* Sn₁₁C in P3m1, No. 156: r2SCAN formation energy from the elements 0.3 eV/atom
* GaAl₂P₃ in I4̄m2, No. 119, uniaxial ε_[001] = +2.4%, ε⊥ = 0: MACE-MPA-0+D3(BJ) (machine-learned potential) energy relative to the unstrained structure 4.719 meV/atom, σ (uniaxial, tension positive) 3.121 GPa
* Sc2GeS in R-3m: PBEsol near-Fermi-level density of states (DOS, window half-width ≈ 0.2 eV) 0.340 states/eV per atom, Fermi velocity averaged over the Fermi surface 4.141 10⁵ m/s
* HfIr₂Ga in I4/mmm, No. 139, under biaxial strain of -0.8% in the (001) plane: HSE06 volume 15 Å³/atom
* HfAuAl in F-43m: r2SCAN calculated smallest valence-to-conduction band gap at the same k-point 0.994 eV
* AgZnAlSe3 in P1: r2SCAN unit-cell edge length a 3.995 Å, unit-cell edge length b 5.918 Å, lattice constant c 7.066 Å, ρ_calc 5.036 g/cm^3, average nearest-neighbour interatomic distance 2.431 Å, mean bond length at the Al site for 4-fold coordination 2.412 Å
* Cu₂In in Fd3̄m, No. 227: r2SCAN volume 15 Å³/atom
* HfNb₂Pt in P4₂/mmc, No. 131: PBEsol bulk modulus K 202 GPa
* trigonal BaSi2 in P-3m1: LAK calculated band-gap energy 0.0 eV; vs experiment: BaSi2 (orthorhombic BaSi2 type, Pnma): band gap 1.3 eV (300 K, indirect)
* ZrAuAl in F-43m, +2% biaxial strain in the (001) plane: HSE06 calculated smallest valence-to-conduction band gap at the same k-point 0.714 eV
* L12 CrNi3 in Pm-3m, +2% uniaxial strain along [001], other dimensions held: r2SCAN near-Fermi-level density of states (DOS, window half-width ≈ 0.2 eV) 1.085 states/eV per atom, Fermi velocity averaged over the Fermi surface 2.116 10⁵ m/s, spin polarization near the Fermi level 82.54 %, largest atomic spin magnetic moment 2.730 Bohr magnetons, energy relative to the unstrained structure 3.391 meV/atom, σ (uniaxial, tension positive) 4.920 GPa
* AgPt₃ in Pmmm, No. 47: r2SCAN ρ_calc 18.35 g/cm^3, average nearest-neighbour interatomic distance 2.739 Å, unit-cell edge length a 2.775 Å, unit-cell edge length b 4.061 Å, lattice constant c 5.567 Å, mean Ag-site bond distance (CN = 12) 2.824 Å
* MnGa₂S₄ in I4̄, No. 82, under biaxial strain of +3% in the (001) plane: r²SCAN+rVV10 volume 22 Å³/atom; vs experiment: unstrained MnGa2S4 (C2/c): volume 20.77 Å³/atom (diffraction)
* InGa₂TeSe₂ in P3m1, No. 156, under biaxial strain of +3.6% in the (0001) plane: MACE-MPA-0+D3(BJ) (machine-learned potential) (remark: without LO-TO splitting) maximum zone-center phonon frequency (no LO-TO splitting) 255 cm-1
* rhombohedral Sb₂Te₃ in R3̄m, No. 166: r²SCAN+D3(BJ) unit-cell edge length a 4.280 Å, lattice constant c 30.95 Å, ρ_calc 6.354 g/cm^3, average nearest-neighbour interatomic distance 3.030 Å, smallest first-neighbour distance of antimony 2.997 Å, longest Sb–neighbour distance in the first coordination sphere 3.163 Å; vs experiment: a = 4.25, c = 30.4 Å (tellurantimony, tellurobismuthite type), density 6.49 g/cm³
* Sr₂H₄SeS₃ in Cm, No. 8, uniaxial strain ε = -1% along [001]: PET-OMat-S+D3(BJ) (machine-learned potential) energy relative to the unstrained structure 0.126 meV/atom, σ (uniaxial, tension positive) -0.173 GPa
* TiMnRhSn in F4̄3m, No. 216: optB88-vdW bulk modulus K 186 GPa
* trigonal Se in P3121, -3% biaxial strain in the (0001) plane: HSE06+D3(BJ) calculated band-gap energy 1.3 eV; vs experiment: unstrained Se (hexagonal selenium, P3121): band gap 1.8 eV (quoted experimental value)
* MgHfAu₂Si₂ in P6̄m2, No. 187: r²SCAN+D3(BJ)-ATM formation energy from the elements -0.5 eV/atom
* VWP2 in Imm2: optB88-vdW volume 14 Å³/atom
* InAsO₄ in Cmmm, No. 65: HSE06 calculated band-gap energy 1.9 eV
* ordered Mg₁.₇₅Zn₀.₂₅Sn in P4̄3m, No. 215: r2SCAN volume 25 Å³/atom
* Ga4Se3S in P63mc, +2.4% biaxial strain in the (0001) plane: HSE06+D3(BJ) calculated smallest valence-to-conduction band gap at the same k-point 1.382 eV, energy relative to the unstrained structure 10.44 meV/atom, direction-averaged in-plane stress σip (positive for tension) 2.925 GPa
* Pd₃In₂Ge in P6/mmm, No. 191: r2SCAN volume 20 Å³/atom
* Al₆P₂AsSb₃ in P3m1, No. 156: PBEsol formation energy from the elements -0.3 eV/atom
* KICl in Cm, No. 8: HISS volume 42 Å³/atom
* Cu3WAs2 in P-4m2, on the lattice of CrCu3As2: HSE06 near-Fermi-level density of states (DOS, window half-width ≈ 0.2 eV) 0.191 states/eV per atom
* Ti4Pt4In2BiSb in I-4, +4.5% uniaxial strain along [110], other dimensions held: r²SCAN+D3(BJ)-ATM energy relative to the unstrained structure 26.18 meV/atom, σ (uniaxial, tension positive) 8.963 GPa
* Mg₂YIn₅O₂ in I4/mmm, No. 139: r²SCAN+rVV10 (remark: doubtful: it includes the strain energy of another functional's geometry) excess enthalpy over a mechanical mixture of Pm3̄m MgY₃O and Pm3̄m MgIn₃O -150.4 meV/atom
* Rb₂H₂S in C2/c, No. 15, lattice fixed to that of K₂H₂S: evGW0@r²SCAN calculated band-gap energy 5.8 eV
* SrPtH₂ in R3̄m, No. 166: PBEsol θD from elastic constants 190.1 K
* AuInS₂ in Pmn2₁, No. 31, lattice fixed to that of AgInS₂: r2SCAN average nearest-neighbour interatomic distance 2.429 Å, mean Au-site bond distance (CN = 4) 2.629 Å